Computed values

* TiMo2Ru3 (space group P4/mmm): GGA-PBEsol atomic volume 14.3 Å³ per atom
* Fe2PtPd (space group P4/mmm), +0.8% (001) biaxial strain: r²SCAN atomic volume 13.9 Å³ per atom
* GaAl4P4Sb (space group R3m): r²SCAN+SOC atomic volume 22.1 Å³ per atom
* WCu2Ni (space group P4/mmm): PET-OMat-S (machine-learned potential) atomic volume 12.8 Å³ per atom
* Mg2Mn2S3Se (space group R3m): r²SCAN (remark: not the ground state) atomic volume 23.3 Å³ per atom
* GaAl2As3 (space group I-4m2), [001] axis strained uniaxially by +1%: r²SCAN atomic volume 22.9 Å³ per atom
* alpha-Bi2O3 (space group P21/c), at 10 GPa: GGA-PBEsol atomic volume 14.6 Å³ per atom; vs lab value: Bi2O3 (P21/c) at ambient pressure: volume 16.51 Å³/atom (diffraction)
* WMoRu (space group P4/nmm): r²SCAN atomic volume 15.3 Å³ per atom